- B19 MoRh, -1% biaxial strain in the (100) plane: PBEsol density of states within about 0.2 eV of the Fermi energy 0.754 states/eV per atom, average vF 5.317 10⁵ m/s, elastic strain energy 5.833 meV per atom, mean in-plane stress (negative in compression) -6.194 GPa
- intermetallic Ta3Ir2 [P4/mmm]: r²SCAN formation enthalpy -0.5 eV atom⁻¹
- Y2Co3RhB4C2 [C222]: TM (remark: doubtful: it includes the strain energy of another functional's geometry) formation enthalpy -0.5 eV atom⁻¹
- Si2H4O2SSe [Pc], at 2 GPa: DD-RSH-CAM calculated bandgap 5.5 eV
- In6TeSe2S3 [P3m1], -2% uniaxial strain along [11-20]: HSE06+D3 calculated direct band gap 0.608 eV, elastic strain energy 2.403 meV per atom, longitudinal stress in uniaxial tension (+) or compression (−) -1.333 GPa
- Hg2SiSe4 [I-42m], on the lattice of Hg2SiS4: PBEsol calculated direct band gap 0.788 eV
- PbO (plumbous oxide) [P63mc]: r2SCAN+rVV10 calculated direct band gap 2.146 eV [lab value: PbO (P4/nmm): smallest direct gap 2.84 eV (300 K, optical absorption)]
- titanium indium oxide Ti3InO [Cmcm]: PBEsol V/N 15 Å3/atom
- yttrium cobalt tungsten oxide Y2CoWO6 [R-3]: PBEsol (remark: doubtful) max. atomic spin moment ms 1.932 Bohr magnetons, density of states within about 0.2 eV of the Fermi energy 0.595 states/eV per atom, near-EF spin polarization -15.55 %
- titanium gallium carbide Ti5Ga2C3 [R-3m]: LDA density of states within about 0.2 eV of the Fermi energy 0.325 states/eV per atom
- Ag3AsO4 (trisilver arsenate) [R3c]: MACE-MPA-0 (machine-learned potential) V/N 15 Å3/atom [lab value: Ag3AsO4 (P-43n): volume 14.31 Å³/atom (diffraction)]
- 1T-HfSe2 [P-3m1]: rev-vdW-DF2 me* 0.42 m_e
- yttrium cobalt phosphide Y2Co5P2 [P4/mmm]: HSEsol density of states within about 0.2 eV of the Fermi energy 0.341 states/eV per atom, near-EF spin polarization -64.64 %, max. atomic spin moment ms 1.751 Bohr magnetons
- indium aluminum nitride In2AlN3 [P3m1], +0.5% uniaxial strain along [0001]: HSE06@PBE calculated bandgap 1.3 eV
- francium copper silver phosphide Fr3CuAg2P2 [C2/m]: r²SCAN formation enthalpy -0.4 eV atom⁻¹
- Nb2NiBi [P21/m], +1% biaxial strain in the (010) plane: HSEsol+SOC V/N 18 Å3/atom
- yttrium iridium telluride Y4IrTe3 [I4/mmm]: r²SCAN density of states within about 0.4 eV of the Fermi energy 0.712 states/eV per atom, E − E(Cmmm ordering) 202.7 meV per atom
- TaMo3Se6Te2 [Cm], -1% uniaxial strain along [100]: HSE06+D3(BJ) calculated bandgap 0.0 eV
- Ti2SiMoC4 [P3m1], -3% biaxial strain in the (0001) plane: PBEsol V/N 12 Å3/atom
- indium gallium phosphide InGaP2 [P3m1], +0.75% biaxial strain in the (0001) plane: PBEsol V/N 23 Å3/atom
- MgMnTeO6 [P312], at 8 GPa: PBEsol (remark: not the ground state) (V − V0)/V0 -5.468 %
- Fe2Pd2Ni5 [C2/m], +1.5% biaxial strain in the (010) plane: HSE06 calculated bandgap 0.0 eV
- magnesium manganese bromide MgMnBr6 [P312]: PBEsol me* 1.27 m_e
- Gd3Cd7 [Cmmm]: PBEsol density of states within about 0.2 eV of the Fermi energy 0.642 states/eV per atom, near-EF spin polarization -30.00 %, Hill-averaged shear modulus GH 23.02 GPa, E_VRH 61.34 GPa, max. atomic spin moment ms 7.117 Bohr magnetons, isotropic Poisson ratio (VRH) 0.332
- tantalum gallium selenide Ta2GaSe2 [R-3m]: rev-vdW-DF2 density of states within about 0.2 eV of the Fermi energy 0.451 states/eV per atom
- chromium silicide Cr5Si [P-3m1]: MACE-MPA-0 (machine-learned potential) Hill-averaged shear modulus GH 90.95 GPa, E_VRH 238.3 GPa, elastic stiffness c11 321.6 GPa, elastic stiffness c12 150.0 GPa, elastic stiffness c13 148.0 GPa, elastic stiffness c33 347.5 GPa
- Cu3P (tricopper phosphide) [Pm-3m]: PBEsol+D3(BJ) (remark: doubtful: the cell is unstable against strain in DFT) elastic stiffness c11 215.1 GPa, elastic stiffness c12 8.41 GPa, elastic stiffness c44 -7.78 GPa
- YLa2O4Cl [P4/mmm]: SevenNet-l3i5 (machine-learned potential) formation enthalpy -3.3 eV atom⁻¹
- Li3AgH4Se4 [P2]: PBEsol hole effective mass (harmonic mean over directions) 0.648 m_e, Hill-averaged shear modulus GH 5.50 GPa, E_VRH 15.09 GPa, isotropic Poisson ratio (VRH) 0.371, longitudinal wave velocity of the polycrystalline aggregate 2.776 km/s
- Ba4PBiS [I4mm]: HSE06 me* 0.16 m_e
- V3Si5C8 [P3m1]: PBEsol total magnetic moment per atom 0.1 μ_B/atom
- CdTiP2O8 [C2/m]: r²SCAN (remark: doubtful) me* 2.50 m_e